Calculated properties

Calculations on TiPtSSe3 in P3m1 with r²SCAN+D3(BJ) yield a V/N of 21 Å^3/atom.
With HSE06 hybrid DFT, we obtain for Zn2Hg2SeTe3 in P3m1 (-0.8% biaxial strain in the (10-10) plane) a V/N of 30 Å^3/atom.
Calculations on the Nb-W compound Nb4W in I4/m with DFT (PBEsol) yield a V/N of 17 Å^3/atom.
With r²SCAN+D3(BJ), we obtain for zirconium molybdenum oxide (ZrMo2O8) in P-3m1 (remark: doubtful: two programs disagree under rVV10) a V/N of 16 Å^3/atom. Measurements on ZrMo2O8 (C2/c) find a volume of 13.00 Å³/atom (diffraction).
With DFT (PBEsol), we obtain for the Pd-Cu-Au-Zn compound Pd6Cu2AuZn3 in Cmmm a V/N of 14 Å^3/atom.
With DFT (PBEsol), we obtain for CdHgSTe in Cm a V/N of 29 Å^3/atom.
With PET-MAD-S 1.6 (machine-learned potential), we obtain for ZnGa4P4S in R3m a V/N of 20 Å^3/atom.
With BEEF-vdW, we obtain for iron cobalt germanide (Fe2CoGe) in P4/mmm (under biaxial strain of +0.5% in the (100) plane) a V/N of 12 Å^3/atom.
Calculations on Sr3Cr2O6 in I4/mmm with HSE06 hybrid DFT yield a V/N of 14 Å^3/atom.
With optPBE-vdW, we obtain for manganese aluminum germanide (Mn2AlGe) in I4mm (under uniaxial strain of +2% in the [110] direction) a V/N of 14 Å^3/atom.
Calculations on KRb2BP2 in I4/mmm with DFT (PBEsol) yield a V/N of 35 Å^3/atom.
With DFT-LDA, we obtain for CaNi4AsP2 in P4/mmm a V/N of 13 Å^3/atom.
Calculations on the Ni-Al compound NiAl2 in Fm-3m with BLYP yield a V/N of 16 Å^3/atom.
With DFT (PBEsol), we obtain for Hf2ZrWN4 in Pmm2 a V/N of 11 Å^3/atom.
Calculations on rhombohedral GeSe with DFT (PBEsol) yield a V/N of 22 Å^3/atom. Experiment gives GeSe (Pnma) a volume of 22.91 Å³/atom (diffraction).
With r2SCAN meta-GGA, we obtain for Be2SSe in I-42d (under uniaxial strain of -0.8% in the [100] direction) a V/N of 16 Å^3/atom.